crystal & symmetry & system & observed & theory & remark & volume [Å³/atom] \\
\hline
Mg$_{2}$CdZn$_{3}$Te$_{6}$ & P3m1 & - & - & DFT-PBEsol & - & 31 \\
Si$_{3}$CO$_{8}$ & C2 & - & - & TM & - & 11 \\
LaHf2Cu3In6 & C2/m & - & - & MACE-MPA-0 (machine-learned potential) & - & 21 \\
V$_{6}$Pd$_{2}$CuAu & Amm2 & - & - & vdW-DF3-opt2 & - & 14 \\
V$_{2}$WTi & Fm$\bar{3}$m & at 3 GPa & - & SG4 & - & 14 \\
Hf$_{5}$Pd & P4/mmm & - & - & DFT-r2SCAN & - & 21 \\
Cs$_{2}$PdTe$_{2}$ & Immm & - & - & DFT-r2SCAN & - & 39 \\
GdCuO$_{2}$ & P6$_{3}$/mmc & - & - & rigid-ion Morse (force field) & doubtful: it relaxed to a cell whose proportions differ from the given one's by over 8% & 16 \\
GaB$_{3}$Sb$_{2}$As$_{2}$ & Cm & +1% uniaxial strain along [010] & - & PET-OMAD-S (machine-learned potential) & - & 18 \\
Sn$_{3}$Si$_{5}$GeC$_{3}$ & Cm & +3% biaxial strain in the (001) plane & - & DFT-HSE06 & - & 19 \\
Cu & Fm-3m & - & volume = 11.79 Å³/atom (293 K, diffraction) & DFT-r2SCAN & - & 11 \\
BaSrAu$_{4}$ & Immm & - & - & BEEF-vdW & - & 29 \\
SiPtO$_{4}$ & Cmmm & - & - & DFT-PBEsol & - & 9 \\
LuCu$_{4}$In & F$\bar{4}$3m & - & - & DFT-r2SCAN & - & 15 \\
Ba$_{2}$SrMgAg$_{2}$ & I4/mmm & - & - & DFT-r2SCAN & - & 35 \\
TiZnSi & Cmcm & - & - & DFT-r2SCAN & - & 15 \\